1. Ga1 Se2 [P-1, No. 2]: r2SCAN+D4 calculated direct gap E_g^dir 0.74 eV
2. CrNb2SiO10 [P-4]: HSE06 hybrid DFT calculated direct gap E_g^dir 2.44 eV, calculated band gap with SOC 2.06 eV
3. Hf2 O12 V2 W1 [Pbcn, No. 60]: HSE06 hybrid DFT calculated direct gap E_g^dir 4.73 eV
4. Tl2TiO3 [Pnma]: HSE06 hybrid DFT calculated direct gap E_g^dir 2.87 eV, calculated band gap with SOC 2.73 eV
5. Ag1 Ir1 O8 S2 [C2/m, No. 12]: HSE06 hybrid DFT calculated direct gap E_g^dir 3.66 eV, calculated band gap with SOC 3.66 eV, density 5.19 g/cm3, formation energy ΔE_cp relative to the most competing phases -16 meV atom⁻¹
6. F5 H6 Mg2 N3 Zn2 [P1, No. 1]: HSE06 hybrid DFT calculated direct gap E_g^dir 5.32 eV, density 2.17 g/cm3
7. Au3 Ta1 Te4 [P-43m, No. 215]: r2SCAN+rVV10 calculated direct gap E_g^dir 1.50 eV
8. Ge6 S7 Tl2 [Cm, No. 8]: HSE06 hybrid DFT calculated direct gap E_g^dir 0.61 eV
9. Ag2 Hg1 S3 Se1 Si1 [Cm, No. 8]: HSE06 hybrid DFT calculated direct gap E_g^dir 1.54 eV, calculated band gap with SOC 1.34 eV, density 5.50 g/cm3, formation energy ΔE_cp relative to the most competing phases 26 meV atom⁻¹
10. Al1 La1 O3 [I4/mcm, No. 140]: HSE06 hybrid DFT calculated direct gap E_g^dir 5.03 eV, calculated band gap with SOC 4.94 eV; vs measured: Al1 La1 O3 (perovskite, R-3c): band gap 5.6 eV; Al1 La1 O3 (rhombohedral perovskite, R-3c): band gap 5.5 eV (single crystal, 300 K, VUV optical absorption)
11. Al1 Ba2 Na1 O4 [P213, No. 198]: HSE06 hybrid DFT calculated direct gap E_g^dir 4.35 eV
12. Al1 O4 Sb1 [P21212, No. 18]: HSE06 hybrid DFT calculated direct gap E_g^dir 4.03 eV